DFT results

formula	space group	case	observed	method	remark	result
Cs₂AgBiBr₆ double perovskite	-	-	-	DFT (r2SCAN)	-	hole mass (harmonic mean over directions) 0.390 m_e
wurtzite BP	P63mc	+2% uniaxial strain along [11-20]	-	GFN1-xTB (tight binding)	-	energy relative to the unstrained cell 4.904 meV/atom; uniaxial stress, positive in tension 6.471 GPa
KNa₂Au₃P₂	R3̄m	-	-	DFT-PBEsol	without LO-TO splitting	top optical phonon 357 cm-1
ordered Cd₀.₈Zn₀.₂Te	R3m	-	-	MACE-MPA-0+D3(BJ) (machine-learned potential)	-	elastic constant C44 9.59 GPa; Poisson's ratio (Hill average) 0.371; longitudinal speed of sound in a polycrystal 3.159 km/s; transverse speed of sound in a polycrystal 1.432 km/s; elastic Debye temperature 148.8 K
ScIr₂Pb	Fm3̄m	-	-	hybrid DFT (HSE06)	-	calculated band gap 0.00 eV
A15 V₃Ga	-	+1.5% biaxial strain in the (001) plane	unstrained V3Ga (Pm-3n): band gap 0 eV (a metal, no gap)	DFT (LDA)	-	calculated band gap 0.00 eV
OsTlOCl4	C2/m	-	-	r2SCAN+rVV10	without LO-TO splitting	top optical phonon 781 cm-1
ordered TaGe₀.₅Si₁.₅	Amm2	-	TaGe0.5Si1.5 (alloy): band gap 0 eV (metallic, no gap)	hybrid DFT (HSE06)	-	calculated band gap 0.00 eV